Crystal	Symmetry	Case	measured	Method	Remark	Result
MgAsP	C222	+0.75% shear strain between [001] and [010]	-	DSH	-	absorption edge at α = 10 μm⁻¹ 2.752 eV; 589 nm reflectivity 29.61 %; index of refraction n for 589 nm light 3.387; optical constant k at λ = 589 nm 0.056; index of refraction n for 193 nm light 1.913; optical constant k at λ = 193 nm 2.416
Zr5Mn4Ru	P4/mmm	-	-	SevenNet-0 (machine-learned potential)	-	frequency of the lowest Γ-point optical mode (negative values denote imaginary frequencies) 33.49 cm-1
Mn6CN2	P-31m	-	-	DFT-LDA	doubtful: it relaxed to a cell whose proportions differ from the given one's by over 8%	heat of formation -0.40 eV atom⁻¹
Ta3WAs4	Cm	-	-	GGA-PBEsol	-	volume per atom 17.1 Å³ per atom
ordered Ga0.4Al0.6As0.2Sb0.8	Cm	-1% [010] uniaxial strain	-	sX-LDA	-	theoretical energy gap 0.80 eV
ScNbO4	P-4m2	-	ScNbO4 (monoclinic wolframite-type, P2/c): band gap = 4.8 eV (powder, UV-vis diffuse reflectance)	evGW0@r2SCAN	-	theoretical energy gap 3.23 eV
Rb3SbF6	R3	(0001) biaxial strain, ε = +2%	-	r²SCAN	-	volume per atom 20.9 Å³ per atom
ordered CuSbSe0.75S0.25Te	Pm	(001) biaxial strain, ε = -3%	-	r2SCAN+D3(BJ)	-	volume per atom 24.2 Å³ per atom
epsilon-dititanium nitride	-	-3% [001] uniaxial strain	-	OFR2	-	DOS near E_F (about ±0.2 eV) 0.462 states/eV per atom; energy difference ΔE with respect to the unstrained lattice 14.82 meV atom⁻¹; uniaxial tensile stress (negative in compression) -13.61 GPa
BaMgAuSi2	I-4m2	-	-	MACE-MPA-0 (machine-learned potential)	-	bulk elastic modulus 65 GPa
HfVCr2N2	Amm2	-	-	GGA-PBEsol	-	magnetic moment 0.21 Bohr magnetons per atom
Al2BN2Sb	P3m1	-	-	HSE	-	theoretical energy gap 0.00 eV
Cs2TlAlCl6	Fm-3m	-	-	r²SCAN	-	volume per atom 31.1 Å³ per atom
SrAuCu4	P-6m2	-	-	GGA-PBEsol	-	DOS near E_F (about ±0.2 eV) 0.453 states/eV per atom
Co3AgCu3	I4mm	-	-	PET-OMat-S (machine-learned potential)	-	heat of formation 0.11 eV atom⁻¹
Sr2Bi2O7	C2/m	-	-	GW (G0W0 from HSE06)	-	theoretical minimum vertical band gap 3.713 eV
Ga3Al3N5P	Pmm2	ε = -1.5% along [010], all other strain components zero	-	r2SCAN-L	-	589 nm reflectivity 18.55 %; index of refraction n for 589 nm light 2.510; optical constant k at λ = 589 nm 0.078; index of refraction n for 193 nm light 2.598; optical constant k at λ = 193 nm 1.891
Nb6FeRh	Pm-3	-	-	r²SCAN	-	Poisson's ratio from the Hill-averaged bulk and shear moduli 0.319; polycrystalline P-wave velocity 6.045 km/s; shear sound speed (polycrystalline) 3.117 km/s; Debye temperature from elastic constants 407.5 K
SrMgAg5	I-4m2	(001) biaxial strain, ε = -0.5%	-	HSE	-	volume per atom 21.2 Å³ per atom
SrMgAl3	I-4m2	-	-	DFT-LDA	-	heat of formation -0.23 eV atom⁻¹
ZrTaS2Te2	P3m1	-	-	rev-vdW-DF2	-	volume per atom 24.2 Å³ per atom
Nb2Ir3Co3	P-6m2	in the unit cell of Mo2Ir3Co3	-	mTASK	-	theoretical energy gap 0.00 eV
FePd6Sb	P4/mmm	biaxially strained by +3% in the (001) plane, cell otherwise fixed	-	GGA-PBEsol	-	DOS near E_F (about ±0.2 eV) 0.678 states/eV per atom; spin polarisation in the vicinity of the Fermi level -40.57 %; maximum spin magnetic moment on a single atom 3.490 μB; energy difference ΔE with respect to the unstrained lattice 30.88 meV atom⁻¹; avg. in-plane stress (+ = tension) 10.15 GPa
CePt	Cmcm	-	-	AM05	-	magnetic moment 0.22 Bohr magnetons per atom